Q: What does DFT (r2SCAN) give for Ba2Zn4AlGaPb2 (Amm2)?
A: The volume is 24.8 Å³/atom.

Task: estimate the PET-OMat-S (machine-learned potential) result for orthorhombic Sr2Mg2PdPtSi4 (C222, #21) (under biaxial strain of +0.75% in the (100) plane).
Answer: volume 20.0 Å³/atom

Task: estimate the DFT (PBEsol) result for cubic Mg3AuN (Pm-3m, #221).
Answer: volume 15.1 Å³/atom

Task: estimate the DFT (r2SCAN) result for cubic ordered Al0.75Ga0.25N (Pm-3m, #221).
Answer: volume 8.5 Å³/atom

Task: estimate the LAK result for IrO2 (P42/mnm) (+3% uniaxial strain along [001]).
Answer: volume 11.2 Å³/atom
When unstrained IrO2 (P42/mnm) is measured, the volume is 10.68 Å³/atom (diffraction).

Task: estimate the DFT (PBEsol) result for tetragonal Sc2ZnAl (P4/mmm, #123) (under biaxial strain of +2% in the (110) plane).
Answer: volume 19.0 Å³/atom

Task: estimate the DFT-LDA result for rhombohedral Sr3Sc4O9 (R-3m, #166).
Answer: volume 13.1 Å³/atom

Q: What does MACE-MPA-0 (machine-learned potential) give for PdNiO2 (R-3m) (+1% biaxial strain in the (0001) plane)?
A: The volume is 11.6 Å³/atom.

Q: What does DFT (PBEsol) give for tetragonal ordered AlAs0.5P0.25Sb0.25 (I-4, #82)?
A: The volume is 23.6 Å³/atom.

Q: What does DFT-LDA give for TaPt6Al (P4/mmm)?
A: The volume is 14.8 Å³/atom.

Task: estimate the rVV10 result for HfTi2S6 (P-31m).
Answer: volume 20.6 Å³/atom

Task: estimate the PET-OMat-S (machine-learned potential) result for monoclinic Nb2CuRh (C2/m, #12).
Answer: volume 15.5 Å³/atom

Task: estimate the r²SCAN+D3(BJ) result for trigonal Mo3S3Se2Te (P3m1, #156).
Answer: volume 19.8 Å³/atom

Q: What does MS1 give for monoclinic CoRhAg2Te8 (C2/m, #12)?
A: The volume is 25.5 Å³/atom.

Q: What does PET-OMat-S (machine-learned potential) give for C40 CrSi2 (under 10 GPa)?
A: The volume is 11.3 Å³/atom.
Experiment gives CrSi2 (P6422) at ambient pressure a volume of 12.02 Å³/atom (diffraction).

Q: What does DFT (PBEsol) give for tetragonal CaCoAlSi2 (I-4m2, #119)?
A: The volume is 15.9 Å³/atom.

Q: What does DFT (r2SCAN) give for tetragonal NiPdSn (I4/mmm, #139)?
A: The volume is 16.0 Å³/atom.

Q: What does PET-MAD-S 1.6 (machine-learned potential) give for Ag2AlGaS2Te2 (P1)?
A: The volume is 25.7 Å³/atom.

Q: What does DFT (PBEsol) give for cubic NaSr2O6I (Fm-3m, #225)?
A: The volume is 13.3 Å³/atom.

Task: estimate the DFT (PBEsol) result for Rh2GeSb (Pmc21).
Answer: volume 16.7 Å³/atom

Task: estimate the CAM-B3LYP result for tetragonal BeAg2TiSe4 (I-4, #82).
Answer: volume 23.8 Å³/atom

Q: What does DFT (PBEsol) give for orthorhombic NbVB4 (Pmma, #51) (2/2 superlattice)?
A: The volume is 8.4 Å³/atom.

Q: What does DFT (r2SCAN) give for rhombohedral BaCN2 (R-3m, #166)?
A: The volume is 20.4 Å³/atom.

Task: estimate the DFT (PBEsol) result for half-Heusler MgCuSb.
Answer: volume 19.5 Å³/atom
In the lab, it shows a volume of 19.55 Å³/atom (diffraction).